Calculated properties

In the lab, unstrained MgAg (Pm-3m) shows a volume of 18.16 Å³/atom (diffraction). GGA-PBEsol gives B2 MgAg [Pm-3m] (+0.8% biaxial strain in the (110) plane) a V/N of 17.9 Å^3/atom.
GGA-PBEsol predicts that RuSi₂W [#225] (remark: without LO-TO splitting) has a top zone-centre optical mode of 322 cm⁻¹.